formula, symmetry, case, method, remark, result, experimental value
K2InTaSe4, I-42m, -, r2SCAN+rVV10, -, ρ_calc 4.70 g/cm^3; atomization energy per atom 4.01 eV/atom, -
La2O3 (lanthanum oxide), P6_3/mmc, -, "a learned potential, harmonic, on a structure that the potential relaxed and DFT didn't", -, "lowest zone-center optical phonon frequency (MLIP, imaginary shown as negative) -20 cm-1; maximum phonon frequency at Γ from a machine-learned interatomic potential (no NAC) 538 cm-1; lowest cell-doubling zone-boundary phonon frequency (MLIP, imaginary modes shown as negative) -15 cm-1; wavenumber of the largest imaginary mode from a machine-learned force field (written as negative, 0 if absent) -20 cm-1; highest phonon wavenumber calculated with a machine-learning force field 564 cm-1", "La2O3 (P-3m1): highest zone-centre phonon 408 cm⁻¹ (single crystal, Raman spectroscopy)"
TlBO3, R-3c, -, DFT-HSE06, -, net spin moment 0.00 μB/atom, -
Li3MgPt2Ge2, P-4m2, -, DFT-r2SCAN, -, E_form -0.65 eV/atom, -
YZn2Al6P8, P3m1, -, "PBEsol, Reuss's bound at 300 K", -, bulk modulus in the Reuss approximation at 300 K calculated with the PBEsol functional 85.8 GPa, -
Cs2LiAlCl6, Fm-3m, -, DFT-PBEsol, -, ρ_calc 3.43 g/cm^3, -
BiBr3, P21/c, -, HSE06+D3, -, calculated bandgap energy 3.36 eV, -
Sr3SnBr4F4, P4mm, -, r2SCAN+rVV10, -, E_form -2.98 eV/atom, -
ordered Ta0.5Nb0.5S2, P-3m1, -, DFT-r2SCAN, -, cell volume per atom 20.4 A^3/atom, -
BaNbO2N, Pmc2_1, -, DFT-r2SCAN, -, average electron effective mass 1.13 m₀, -
LiZr2N3, C2/m, -, DFT-r2SCAN, without LO-TO splitting, top zone-centre optical mode 665 cm-1, -
Cs2HgPdBr6, I4/mmm, -, rev-vdW-DF2, -, net spin moment 0.00 μB/atom, -
ScHf2Ti5N8, I4/mmm, "wavelength: 633, thickness: 10", "PBEsol, for the best-conducting or the mean polarisation", -, energy ħω_pl of the lowest plasma resonance (highest-conductivity or mean polarisation) 2.53 eV, -
CsAu4, Fmmm, -, DFT-r2SCAN, -, E_form -0.20 eV/atom, -
Rb2SiAs2F12, R-3, -, DFT-HSE06, -, calculated bandgap energy 7.75 eV, -
Cu3P (copper(I) phosphide), Pm-3m, -, DFT-r2SCAN, -, cell volume per atom 20.4 A^3/atom, Cu3P (P63cm): volume 12.48 Å³/atom (diffraction)